formula & space group & case & method & workfunction [eV] & experimental value \\
\hline
cubic Pa2Os6B & Fm-3m & (311) slab & r2SCAN meta-GGA & 4.24 & - \\
ErCoC & P42/mmc & (102) surface & r2SCAN meta-GGA & 3.64 & - \\
Nd2IrAg & P21/m & (001) surface & r2SCAN meta-GGA & 2.45 & - \\
BaNi2Si2 & I4/mmm & (001) surface, no spin & r2SCAN meta-GGA & 1.38 & - \\
RuRh8 & I4/mmm & (301) surface & r2SCAN meta-GGA & 5.13 & - \\
cubic BaAuSi & P213 & (210) slab & r2SCAN meta-GGA & 3.02 & - \\
monoclinic Nb3NiSi3 & C2/m & (113) slab, no spin & r2SCAN meta-GGA & 4.64 & - \\
orthorhombic Pd2Te & Pnma & (210) slab & r2SCAN+rVV10 & 4.76 & - \\
Mo & - & (110) slab & r2SCAN meta-GGA & 4.58 & work function = 4.95 eV ((110) face) \\
tetragonal HfVSi & P4/nmm & (111) slab & r2SCAN meta-GGA & 4.41 & - \\
trigonal KBa2Nb3O9 & P-3m1 & (10-11) slab & r2SCAN meta-GGA & 3.11 & - \\
cubic La3SnO & Pm-3m & (111) slab & r2SCAN+rVV10 & 3.26 & - \\